First-principles data

compound & symmetry & case & functional & remark & volume per atom [Å³ per atom] & measured \\
\hline
CaF2-type cobalt disilicide & - & - & OFR2 & - & 12.5 & volume = 12.87 Å³/atom (diffraction) \\
orthorhombic Mo3Ta5 & Cmmm, orthorhombic & - & r2SCAN+SOC & - & 17.0 & - \\
rhombohedral ordered Sc0.25In0.25Al0.5N & R-3m, rhombohedral & -1.2% biaxial strain parallel to (0001) & DFT (LDA) & - & 9.7 & - \\
orthorhombic ordered MgS0.2Se0.8 & Immm, orthorhombic & at 8 GPa & r2SCAN-L & - & 17.9 & - \\
orthorhombic AlRuTi & Cmcm, orthorhombic & - & DFT-HSE06 & - & 15.0 & - \\
triclinic ordered ZnGePSb0.5As0.5 & P1, triclinic & - & DFT (LDA) & - & 22.0 & - \\
tetragonal Ag4NaCl5 & I4/mmm, tetragonal & uniaxial [001] strain of +0.75% & r2SCAN+D4 & - & 21.2 & - \\
tetragonal CdAs2 (cadmium diarsenide) & I4_122, tetragonal & uniaxial [001] strain of +1.6% & PET-OMAD-S (machine-learned potential) & - & 24.8 & - \\
trigonal ordered In0.5Ga0.5Bi & P3m1, trigonal & - & PET-MAD-S 1.6 (machine-learned potential) & - & 35.2 & - \\
tetragonal MgSe (magnesium selenide) & P4_2/mnm, tetragonal & +1.6% biaxial strain parallel to (100) & r2SCAN+D3(BJ) & - & 26.6 & - \\
tetragonal ZnAl2GeN4 & I-4, tetragonal & - & DFT-HSE06 & - & 10.8 & - \\
tetragonal GaCaSiN & P4/nmm, tetragonal & - & DFT-PBEsol & - & 16.7 & - \\
monoclinic La4N2S3 & C2/c, monoclinic & uniaxial [010] strain of -1.5% & PET-MAD-S 1.6 (machine-learned potential) & - & 23.6 & - \\
tetragonal ordered MgSe0.25Te0.75 & I-42m, tetragonal & - & PET-OMAD-S (machine-learned potential) & - & 31.4 & - \\
cubic Zn4MnZr & F-43m, cubic & - & r2SCAN+rVV10 & - & 14.9 & - \\
YLu2F3Br6 & C2/m & - & HSE06+D3(BJ) & - & 27.0 & - \\
chalcopyrite AgGaS2 & I-42d & -1.2% uniaxial strain along [110] & DFT-PBEsol & - & 20.9 & unstrained AgGaS2 (I-42d): volume = 21.15 Å³/atom (diffraction) \\
tetragonal AgF (silver fluoride) & I4/mmm, tetragonal & - & rVV10 & - & 15.9 & AgF (Fm-3m): volume = 14.89 Å³/atom (diffraction) \\
L21 MnFe2Ga & Fm-3m & - & DFT-HSE06 & not the ground state; doubtful & 14.1 & - \\
chalcopyrite CuBSe2 & - & - & MS-PBEl & - & 16.9 & - \\
monoclinic Bi2Ba2O2S3 & C2/m, monoclinic & - & CHGNet 0.3.0 (machine-learned potential) & - & 25.5 & - \\
tetragonal Pb3BaSb2O & I4mm, tetragonal & - & DFT-HSE06 & - & 30.1 & - \\
CuPd & P3m1 & - & r2SCAN+SOC & - & 13.4 & CuPd (Pm-3m): volume = 13.34 Å³/atom (diffraction) \\
tetragonal InAg2Cu & I4/mmm, tetragonal & - & DFT-PBEsol & - & 16.4 & - \\